DFT results

Nb2W3Pt (Cmmm) by GGA-PBEsol → average volume per atom 16.1 Å3/atom
Sr2OSe (P4/nmm) by r2SCAN meta-GGA → average volume per atom 24.9 Å3/atom
SiC (P3m1), +2% biaxial strain in the (11-20) plane by MACE-MPA-0 (machine-learned potential) → average volume per atom 10.9 Å3/atom; vs measured: unstrained SiC (R3m): volume 10.35 Å³/atom (diffraction)
Pt3Au2Ga2 (R-3m) by HSE06 hybrid DFT → average volume per atom 16.5 Å3/atom
RhPd4Zn5 (P4/mmm), +1% uniaxial strain along [001] by r2SCAN meta-GGA → average volume per atom 13.9 Å3/atom
MgCd2O3 (P3m1) by OFR2 → average volume per atom 14.8 Å3/atom
MnCo7 (P-6m2) by MACE-MPA-0 (machine-learned potential) → average volume per atom 11.0 Å3/atom
Cd2Pb2SbPAs2 (P1) by GGA-PBEsol → average volume per atom 30.1 Å3/atom
CuAlSnSe4 (I-4) by r2SCAN meta-GGA → average volume per atom 25.1 Å3/atom
C28H12F4N4O2S2 (P-1), P = 3 GPa by r2SCAN+D3(BJ) (remark: doubtful: the cell isn't fully relaxed) → average volume per atom 9.6 Å3/atom; vs measured: C28H12F4N4O2S2 (P-1) at ambient pressure: volume 11.58 Å³/atom (298 K, diffraction)
Sn5SSe3Te (I4mm), +1% uniaxial strain along [001] by SOGGA11 → average volume per atom 26.4 Å3/atom
Ru2Pd3Pt3 (C222) by r2SCAN+SOC → average volume per atom 14.6 Å3/atom
LaGeTaO6 (P4_2nm) by GGA-PBEsol → average volume per atom 12.6 Å3/atom
MoSi (P2_13) by r2SCAN meta-GGA → average volume per atom 14.4 Å3/atom
La4Sc4Ge4CN (Cmmm), +0.8% uniaxial strain along [100] by r2SCAN meta-GGA → average volume per atom 22.8 Å3/atom
α-NiMoO4 (C2/m), +2.4% biaxial strain in the (100) plane by HSE06 hybrid DFT → average volume per atom 12.5 Å3/atom